Sn2HfTiO6 in Amm2, on the lattice of Pb2HfTiO6
functional: r²SCAN
direction-averaged hole mass mh (harmonic mean): 0.532 mₑ

CoPd2Au2Cu in No. 6, +1% isotropic strain within the (001) plane
functional: PBEsol
calculated energy gap: 0.0 eV

Ba3HfSn2O9 in P4/mmm, -1% biaxial strain in the (001) plane
functional: PBE
atomic volume: 14 Å³ per atom

NaBr in Cmcm
functional: PBE
calculated energy gap: 3.9 eV
experimental value: NaBr (Fm-3m): optical gap = 6.7 eV (lowest absorption peak)

ZrTa3Nb4N8 in No. 156, +1.5% isotropic strain within the (0001) plane
functional: r²SCAN
atomic volume: 11 Å³ per atom

HfNbSe4 in No. 10
functional: LDA
remark: doubtful: it includes the strain energy of another functional's geometry
heat of formation: -1.1 eV atom⁻¹

iron(III) tantalate in No. 22
functional: PBEsol
atomic volume: 12 Å³ per atom

WSSe in No. 164, +1.5% [11-20] uniaxial strain, lateral dimensions fixed
functional: B3LYP
calculated energy gap: 1.7 eV
experimental value: WSSe (P3m1): optical gap = 1.84 eV (film, 1 layer, photoluminescence band centre)

rock-salt indium nitride in No. 225, in the unit cell of HfN
functional: PBEsol
calculated lowest direct bandgap: 1.605 eV
experimental value: unstrained InN (P63mc): band gap = 0.7 eV (approximate)

RuCo3Si4 in No. 146, -1.5% axial strain in the [1-100] direction
functional: SevenNet-0 (machine-learned potential)
E_strain: 1.542 meV/atom
tension-positive uniaxial stress: -2.901 GPa

Fe3Ni3AlSb in Amm2
functional: PBEsol
net spin moment: 0.8 Bohr magnetons per atom

BaSrTi2O6 in R3m
functional: PBEsol
atomic volume: 12 Å³ per atom